- AuBrI3Li (space group Pc): hybrid DFT (HSE06) calculated energy band gap 1.2 eV
- F2K2O2Pb (space group I4/mmm): hybrid DFT (HSE06) calculated energy band gap 0.1 eV
- H8Mg3Ti (space group Pm-3m): hybrid DFT (HSE06) calculated energy band gap 0.1 eV
- K2LiP2Sc (space group Ibam): HSEsol calculated energy band gap 2.0 eV
- Na3Li2PdBi2 (space group P-4m2): DFT (r2SCAN) calculated energy band gap 0.0 eV
- rhombohedral potassium niobate: hybrid DFT (HSE06) calculated energy band gap 3.9 eV
- LiBePO4 (space group R3), start: r²SCAN: GW (G0W0 from r²SCAN) calculated energy band gap 10.0 eV
- Cl4Cu2Pd (space group C2/m): hybrid DFT (HSE06) calculated energy band gap 1.3 eV
- AsMgNa (space group P4/nmm): DD-RSH-CAM with spin-orbit coupling calculated energy band gap 2.1 eV
- H4InRb2Tl (space group Pmc2_1): hybrid DFT (HSE06) calculated energy band gap 1.2 eV
- N2NbSc (space group P6_3/mmc): DFT-PBE calculated energy band gap 0.0 eV
- shortite C3Ca2Na2O9: an optimally tuned hybrid calculated energy band gap 8.8 eV [expt.: optical gap 6.05 eV (powder, UV cutoff edge in diffuse reflectance)]